Calculated properties

Compound	Space group	Case	Theory	Remark	Result	observed
monoclinic Fe₂Mn	C2/m, monoclinic	+3% uniaxial strain along [010]	GGA-PBEsol	-	density of states within about 0.4 eV of the Fermi level 1.183 states/eV per atom; largest spin moment on one atom 1.428 μB; energy relative to the unstrained cell 7.351 meV/atom; uniaxial stress, positive in tension 7.671 GPa	-
Sr2CuO2I	R-3m	-0.8% biaxial strain in the (0001) plane	PET-MAD-S 1.6 (machine-learned potential)	-	energy relative to the unstrained cell 0.960 meV/atom; mean in-plane stress, positive in tension -0.812 GPa	-
orthorhombic NbNiSi₃	Cmmm, orthorhombic	-0.8% uniaxial strain along [001]	r²SCAN	-	volume 14.2 Å³/atom	-
α-Ti₂O₃	-	-	r²SCAN	-	lattice constant a 5.103 Å; lattice constant c 13.80 Å; density 4.601 g/cm³; mean distance to the nearest neighbour 2.015 Å; shortest distance from O to its first shell of neighbours 2.015 Å; longest distance from O to its first shell of neighbours 2.067 Å	a = 5.126, c = 13.878 Å (diffraction), density = 4.57 g/cm³ (corundum type, X-ray diffraction)
tetragonal Na₂SiSTe₂	I4mm, tetragonal	-	PET-OMat-S (machine-learned potential)	without LO-TO splitting	top optical phonon 553 cm-1	-
MnFe2B4	Immm	-	SCAN+rVV10	-	theoretical band gap 0.00 eV	-
Sn3Pb2Si3	P3m1	-	r²SCAN	-	volume 30.5 Å³/atom	-
Sn4Cd2S3Te3	P2/m	-	GGA-PBEsol	-	volume 26.4 Å³/atom	-
rhombohedral Bi₂Se₃	-	+3% uniaxial strain along [1-100]	HSE06+D3	-	mean transverse strain -0.901 %	-
NaCrS2	P-3m1	-	HSE	-	elastic constant C44 29.86 GPa; largest spin moment on one atom 3.000 μB; Poisson's ratio (Hill average) 0.240; longitudinal speed of sound in a polycrystal 6.090 km/s; transverse speed of sound in a polycrystal 3.561 km/s; elastic Debye temperature 448.6 K	NaCrS2 (R-3m): ordered moment = 2.48 μB (for Cr, powder neutron diffraction)
hexagonal USi₂	-	+3% biaxial strain in the (10-10) plane, other dimensions held	MS-B86bl	-	density of states within about 0.2 eV of the Fermi level 1.655 states/eV per atom; mean Fermi velocity 1.774 10⁵ m/s; spin polarisation near the Fermi level 53.01 %; largest spin moment on one atom 1.771 μB; energy relative to the unstrained cell 24.37 meV/atom; mean in-plane stress, positive in tension 6.981 GPa	-
orthorhombic V₂MoC₂	Cmc2₁, orthorhombic	on the lattice of V2CrC2	GGA-PBEsol	-	reflectance at 589 nm 51.98 %; refractive index at 589 nm 3.156; extinction coefficient at 589 nm 3.003; refractive index at 193 nm 2.334; extinction coefficient at 193 nm 2.127	-
ScHfIrCo	F-43m	-	LDA	-	net moment 0.08 μB/atom	-
tetragonal ScPt₂Cu	P4/mmm, tetragonal	-	PET-OMAD-S (machine-learned potential)	-	shear modulus (Hill average) 82.94 GPa; Young's modulus (Hill average) 215.3 GPa; elastic constant C11 266.2 GPa; elastic constant C12 131.1 GPa; elastic constant C13 135.8 GPa; elastic constant C33 258.5 GPa	-
Ti3Ru3IrPt2Sn3	Imm2	+2.25% uniaxial strain along [100]	HSEsol	-	energy relative to the unstrained cell 4.828 meV/atom; uniaxial stress, positive in tension 4.619 GPa	-
Pb2ZrTiO6	P4/mmm	-	DD-RSH-CAM	-	theoretical smallest direct gap 3.436 eV; median energy of the optical transitions 7.730 eV	-